First-principles data

PmTlGeCl6 [P-31c, #163] | r²SCAN+rVV10 | hole mass (in the ab plane): 1.3 m_e | hole mass (along c): 1.0 m_e
AcTlSeS [R3m, #160] | r²SCAN+rVV10 | hole mass (in the ab plane): 0.53 m_e | hole mass (along c): 0.29 m_e
La2(SeO4)3 [C2/c] | DFT-r2SCAN | hole mass (at 11° from the normal to the ab plane): 7.9 m_e | hole mass (at 11° from a): 14 m_e | hole mass (along b): 38 m_e
Al3KCs2F12 [R-3m, #166] | DFT-r2SCAN | hole mass (in the ab plane): 16 m_e | hole mass (along c): 24 m_e
BiLaK2Te4 [P2/m, #10] | r²SCAN+rVV10 | hole mass (along b): 0.43 m_e | hole mass (at 5° from the normal to the bc plane): 1.5 m_e | hole mass (at 5° from c): 3.5 m_e
Cr2CeRbO8 [C2/m, #12] | r²SCAN+U | hole mass (along b): 2.5 m_e
Sn2Cs2Te2Se [C2/m, #12] | r²SCAN+rVV10 | hole mass (at 4° from a): 0.29 m_e | hole mass (along b): 0.32 m_e | hole mass (at 4° from the normal to the ab plane): 1.1 m_e
ordered Sr0.5Ca0.5WO4 [I-4m2, #119] | DFT-r2SCAN | hole mass (in the ab plane): 5.2 m_e | hole mass (along c): 9.3 m_e
MoSn2CsF8 [P-1, #2] | r²SCAN+U | hole mass (at 22° from the normal to the ac plane): 1.8 m_e | hole mass (at 7° from c): 3.0 m_e | hole mass (at 19° from [110]): 9.4 m_e
SnSe [I4/m, #87] | r²SCAN+rVV10 | hole mass (in the ab plane): 0.37 m_e | hole mass (along c): 3.5 m_e [measured: SnSe (orthorhombic Pnma layered): hole mass 0.16 m_e (single crystal, along c, 20 K, ARPES); SnSe (orthorhombic, distorted NaCl, Pnma): hole mass 0.15 m_e]
Sn2US4 [Pbam, #55] | r²SCAN+rVV10 | hole mass (along c): 0.97 m_e
Pa2N3F [C2/m, #12] | DFT-r2SCAN | hole mass (along b): 0.97 m_e | hole mass (at 12° from [101]): 1.9 m_e | hole mass (at 23° from [10−1]): 2.9 m_e
BiCeK2S4 [P2/m, #10] | r²SCAN+rVV10 | hole mass (along b): 20 m_e
SrB2S4 [Cc, #9] | DFT-r2SCAN | hole mass (at 15° from [101]): 1.4 m_e | hole mass (along b): 1.6 m_e | hole mass (at 10° from [10−1]): 4.3 m_e
LiGdSeS [R3m] | DFT-r2SCAN | hole mass (in the ab plane): 2.0 m_e | hole mass (along c): 0.52 m_e
K2Pd(CO3)2 [C2/m] | DFT-r2SCAN | hole mass (along b): 1.5 m_e | hole mass (along c): 50 m_e
C14H10ClNO2 [Cc] | r²SCAN+rVV10 | hole mass (at 6° from [10−1]): 12 m_e
V6O7F5 [P1, #1] | r²SCAN+U | hole mass (at 6° from the normal to the bc plane): 1.3 m_e | hole mass (at 3° from the normal to the ab plane): 3.6 m_e | hole mass (at 5° from b): 4.3 m_e
post-perovskite PtCaO3 | DFT-r2SCAN | hole mass (along c): 1.0 m_e | hole mass (along a): 5.9 m_e | hole mass (along b): 26 m_e
In4BiLiS8 [R3m, #160] | DFT-r2SCAN | hole mass (in the ab plane): 1.6 m_e | hole mass (along c): 0.83 m_e
RbZnRhF6 [Imma] | DFT-r2SCAN | hole mass (along b): 2.2 m_e | hole mass (along a): 17 m_e | hole mass (along c): 41 m_e
C4H2N5NaO [P21/c, #14] | r²SCAN+rVV10 | hole mass (along a): 20 m_e
NiSn(BO3)2 [R-3] | r²SCAN+U | hole mass (in the ab plane): 1.5 m_e | hole mass (along c): 3.5 m_e
TaO5As [Pnma, #62] | DFT-r2SCAN | hole mass (along b): 0.96 m_e | hole mass (along c): 18 m_e | hole mass (along a): 29 m_e
Na2CsBSeS2 [Pmmn, #59] | r²SCAN+rVV10 | hole mass (along a): 0.74 m_e | hole mass (along c): 1.3 m_e | hole mass (along b): 34 m_e
Ag5Br2F5 [P-1, #2] | DFT-r2SCAN | hole mass (at 18° from c): 2.1 m_e | hole mass (at 34° from the normal to the bc plane): 3.9 m_e | hole mass (at 6° from [1−10]): 6.8 m_e
CsRbGa2Cl8 [R-3] | r²SCAN+rVV10 | hole mass (in the ab plane): 10 m_e | hole mass (along c): 8.3 m_e
BaAg2SiSe2S2 [C2] | r²SCAN+rVV10 | hole mass (along b): 0.34 m_e | hole mass (at 15° from the normal to the ab plane): 0.37 m_e | hole mass (at 15° from a): 0.70 m_e
CdS2O3·2H2O [P21/c, #14] | r²SCAN+rVV10 | hole mass (at 6° from a): 4.3 m_e | hole mass (along b): 7.7 m_e | hole mass (at 6° from the normal to the ab plane): 30 m_e
NiEu2RaO5 [Immm, #71] | r²SCAN+U | hole mass (along a): 0.91 m_e | hole mass (along b): 3.2 m_e | hole mass (along c): 3.3 m_e
CsZnCl3 [C2/m] | r²SCAN+rVV10 | hole mass (at 12° from [101]): 1.1 m_e | hole mass (along b): 3.6 m_e | hole mass (at 26° from [10−1]): 12 m_e
MoNb2O6 [P2/c, #13] | r²SCAN+U | hole mass (at 14° from the normal to the ab plane): 1.3 m_e | hole mass (at 14° from a): 3.7 m_e